Crystal & Symmetry & Theory & Result & experimental value \\
\hline
Ti2NiZn & Pmma & DFT-r2SCAN & EFG V_zz (Ti) 0.49 ×10²¹ V/m²; asymmetry parameter η of the Ti EFG tensor 0.29; abs(C_Q) for Ti 2.91 MHz; highest pure quadrupole resonance frequency of titanium 0.619 MHz; EFG V_zz (Ni) -1.37 ×10²¹ V/m²; asymmetry parameter η of the Ni EFG tensor 0.18 & - \\
PdTa & P4/nmm & DFT-r2SCAN & EFG V_zz (Ta) 6.12 ×10²¹ V/m²; asymmetry parameter η of the Ta EFG tensor 0.00; abs(C_Q) for Ta 469 MHz; highest pure quadrupole resonance frequency of tantalum 100 MHz & - \\
Mn2CrV8 & C2/m & DFT-r2SCAN & EFG V_zz (Cr) 0.23 ×10²¹ V/m²; asymmetry parameter η of the Cr EFG tensor 0.84; abs(C_Q) for Cr 0.829 MHz; highest pure quadrupole resonance frequency of chromium 0.461 MHz; EFG V_zz (Mn) 2.10 ×10²¹ V/m²; asymmetry parameter η of the Mn EFG tensor 0.48 & - \\
Ni5ZrSi2 & Immm & DFT-r2SCAN & EFG V_zz (Zr) -5.40 ×10²¹ V/m²; asymmetry parameter η of the Zr EFG tensor 0.62; abs(C_Q) for Zr 23.0 MHz; highest pure quadrupole resonance frequency of zirconium 6.47 MHz; EFG V_zz (Si) 2.24 ×10²¹ V/m²; asymmetry parameter η of the Si EFG tensor 0.09 & - \\
FePt5Ag2 & I4/mmm & DFT-r2SCAN & EFG V_zz (Fe) -2.44 ×10²¹ V/m²; asymmetry parameter η of the Fe EFG tensor 0.00; EFG V_zz (Ag) -1.75 ×10²¹ V/m²; asymmetry parameter η of the Ag EFG tensor 0.00 & - \\
C20H18F4N2NiO6 & P-1 & r2SCAN+rVV10 & EFG V_zz (N) -6.79 ×10²¹ V/m²; asymmetry parameter η of the N EFG tensor 0.23; abs(C_Q) for N 3.35 MHz; highest pure quadrupole resonance frequency of nitrogen 2.71 MHz; EFG V_zz (Ni) -3.03 ×10²¹ V/m²; asymmetry parameter η of the Ni EFG tensor 0.23 & - \\
SnAg4Te5 & I4/m & r2SCAN+rVV10 & EFG V_zz (Ag) 0.71 ×10²¹ V/m²; asymmetry parameter η of the Ag EFG tensor 0.70; EFG V_zz (Sn) 3.67 ×10²¹ V/m²; asymmetry parameter η of the Sn EFG tensor 0.00 & - \\
BiPd9Sc2 & P4/mmm & DFT-r2SCAN & EFG V_zz (Sc) 0.29 ×10²¹ V/m²; asymmetry parameter η of the Sc EFG tensor 0.00; abs(C_Q) for Sc 1.52 MHz; highest pure quadrupole resonance frequency of scandium 0.325 MHz; EFG V_zz (Bi) 9.69 ×10²¹ V/m²; asymmetry parameter η of the Bi EFG tensor 0.00 & - \\
La4Rh & I41/amd & DFT-r2SCAN & EFG V_zz (La) 7.58 ×10²¹ V/m²; asymmetry parameter η of the La EFG tensor 0.45; abs(C_Q) for La 37.8 MHz; highest pure quadrupole resonance frequency of lanthanum 7.92 MHz; EFG V_zz (Rh) -23.8 ×10²¹ V/m²; asymmetry parameter η of the Rh EFG tensor 0.00 & - \\
SrSO4 & Cmcm & DFT-r2SCAN & EFG V_zz (Sr) 2.12 ×10²¹ V/m²; asymmetry parameter η of the Sr EFG tensor 0.39; abs(C_Q) for Sr 15.6 MHz; highest pure quadrupole resonance frequency of strontium 2.57 MHz; EFG V_zz (S) -0.35 ×10²¹ V/m²; asymmetry parameter η of the S EFG tensor 0.07 & SrSO4 (Pnma): field gradient asymmetry 0.7 (for Sr, by solid-state NMR, on a powder), quadrupole coupling 28.3 MHz (for Sr, for ⁸⁷Sr, by solid-state NMR, on a powder), field gradient asymmetry 0.84 (for S, give or take 0.1, by solid-state NMR) \\
MnY2C2 & C2/m & DFT-r2SCAN & EFG V_zz (Mn) -11.3 ×10²¹ V/m²; asymmetry parameter η of the Mn EFG tensor 0.35; abs(C_Q) for Mn 90.2 MHz; highest pure quadrupole resonance frequency of manganese 26.4 MHz & - \\
BiLaO3 & Pnma & DFT-r2SCAN & EFG V_zz (La) 6.69 ×10²¹ V/m²; asymmetry parameter η of the La EFG tensor 0.76; abs(C_Q) for La 33.3 MHz; highest pure quadrupole resonance frequency of lanthanum 6.70 MHz; EFG V_zz (Bi) -29.1 ×10²¹ V/m²; asymmetry parameter η of the Bi EFG tensor 0.79 & - \\